| formula | symmetry | system | expt. | theory | remark | result |
|---|---|---|---|---|---|---|
| CsO6W2 | Fd-3m | (001) biaxial strain, ε = +1% | - | PBE | - | energy relative to the unstrained cell 1.923 meV/atom; mean in-plane stress, positive in tension 2.346 GPa |
| CaO6SrZr2 | P4/mmm | - | - | PBEsol | doubtful | hole mass (harmonic mean over directions) 1.244 m_e |
| Ba2HgZnO4 | P2 | +1.5% biaxial strain in the (100) plane | - | PBE | - | energy relative to the unstrained cell 2.338 meV/atom; mean in-plane stress, positive in tension 1.423 GPa |
| Hf5N6Sn | C2/m | - | - | PBEsol | - | mean distance from the Hf site to its 6 nearest neighbours 2.270 Å |
| InSb | P4/nmm | - | InSb (zincblende, F-43m): formation enthalpy -30.5 kJ/mol (300 K) | PET-OMAD-S (machine-learned potential) | doubtful: it includes the strain energy of another functional's geometry | formation energy 0.10 eV per atom |
| Al3Ga2N6Y | P3m1 | (0001) biaxial strain, ε = -3.6% | - | PBEsol | - | lowest optical phonon at the zone centre (negative if imaginary) 56.29 cm⁻¹ |
| GaIn3Se4 | P3m1 | +1.2% uniaxial strain parallel to [1-100] | - | PBE+D3(BJ) | - | lattice constant a 3.995 Å; lattice constant c 16.55 Å; density 5.341 g/cm³; mean distance to the nearest neighbour 2.617 Å; shortest distance from In to its first shell of neighbours 2.628 Å; longest distance from In to its first shell of neighbours 2.791 Å |
| HfMoO6Sr | F-43m | - | - | PET-MAD-S 1.6 (machine-learned potential) | - | volume 13.9 Å³ per atom |
| cubic HfO2 | - | - | HfO2 (phase not stated): formation enthalpy -1113.7 kJ/mol | optB88-vdW | doubtful: it includes the strain energy of another functional's geometry | formation energy -3.83 eV per atom |
| GePTe2Ti | - | two-dimensional (2D) nanosheet, biaxial in-plane strain ε = +2% | - | PBEsol | - | mean distance to the nearest neighbour 2.660 Å; height between the outermost atoms 6.729 Å; shortest distance from Ge to its first shell of neighbours 2.728 Å; longest distance from Ge to its first shell of neighbours 2.797 Å |
| Cd2CoGa3Ho | P-4m2 | (001) biaxial strain, ε = -3% | - | MACE-MPA-0 (machine-learned potential) | - | volume 18.9 Å³ per atom |
| HfSi4W2Zr | Pmm2 | under an applied pressure of 4 GPa | - | LAK | - | density of states within about 0.2 eV of the Fermi level 0.341 states/eV per atom |
| Ge3Se2SnTe2 | Pmmm | - | - | r²SCAN | - | density 6.033 g/cm³; mean distance to the nearest neighbour 2.918 Å; lattice constant a 4.161 Å; lattice constant b 5.950 Å; lattice constant c 8.335 Å; mean distance from the Ge site to its 6 nearest neighbours 2.940 Å |
| Mg2CdZn3O6 | P3m1 | -1.2% biaxial strain in the (11-20) plane | - | PBEsol | - | calculated smallest direct gap 1.355 eV |
| AlC2TaTi2 | P63/mmc | - | - | PBEsol | - | density of states within about 0.4 eV of the Fermi level 0.346 states/eV per atom |
| GaAsP2 | - | sheet, -0.75% uniaxial strain along a shortest lattice vector | - | PET-OMAD-S+D3(BJ) (machine-learned potential) | - | energy relative to the unstrained cell 0.525 meV/atom; uniaxial stress, positive in tension -0.615 N/m |
| Li2O6TaV | P4/m | - | - | PBE | doubtful | mean electron effective mass 0.56 electron masses |
| bct In | - | under an applied pressure of 8 GPa | In (I4/mmm) at ambient pressure: volume 25.49 Å³/atom (diffraction) | r2SCAN+rVV10 | - | volume 22.7 Å³ per atom |
| Te | Pm-3m | - | - | SCAN | - | density of states within about 0.2 eV of the Fermi level 0.532 states/eV per atom; mean Fermi velocity 16.56 10⁵ m/s |
| Al5BN6 | P3m1 | at 5 GPa | - | MACE-MPA-0 (machine-learned potential) | - | volume 9.7 Å³ per atom |
| GaInSc2Se6 | R3 | (0001) biaxial strain, ε = +1% | - | PBEsol | - | strain normal to the (0001) plane -1.039 % |
| CdZnSSe | Pmm2 | +3.6% uniaxial strain along [010] | - | r²SCAN | - | mean electron effective mass 0.14 electron masses |
| BMnO3Rb | P213 | - | - | r²SCAN | - | net magnetic moment 0.00 μB per atom |
| GeHfSe8Zr2 | Pmm2 | - | - | r²SCAN | doubtful: it includes the strain energy of another functional's geometry | formation energy -1.07 eV per atom |
| Pb2SeSnTe2 | Cm | (100) biaxial strain, ε = -0.75% | - | r²SCAN | - | lattice constant a 23.54 Å; lattice constant b 4.460 Å; lattice constant c 7.828 Å; density 7.420 g/cm³; mean distance to the nearest neighbour 3.042 Å; shortest distance from Se to its first shell of neighbours 2.949 Å |
| Sr2RuZrO6 | P4/mmm | at 8 GPa | - | PBE | - | lattice constant a 4.014 Å; lattice constant c 8.027 Å; density 5.951 g/cm³; mean distance to the nearest neighbour 2.147 Å |
| CMoNNb | R3m | - | - | PBE | - | density of states within about 0.2 eV of the Fermi level 0.388 states/eV per atom; mean Fermi velocity 5.221 10⁵ m/s |
| GaP | - | two-dimensional (2D) nanosheet | - | PBE | - | lowest optical phonon at the zone centre (negative if imaginary) -92.21 cm⁻¹ |
| HgZn3S2Se2 | Cm | - | - | Stillinger-Weber (force field) | - | lowest optical phonon at the zone centre (negative if imaginary) 44.98 cm⁻¹ |
| As2CdSn | P-4m2 | - | - | r²SCAN | - | bulk modulus 56 GPa |
| GeHfO8SnZr | I-4 | - | - | PBE | - | mean electron effective mass 0.53 electron masses |
| cubic CsF3Pb | Pm-3m | - | volume 21.77 Å³/atom (diffraction) | PBEsol | - | volume 22.3 Å³ per atom |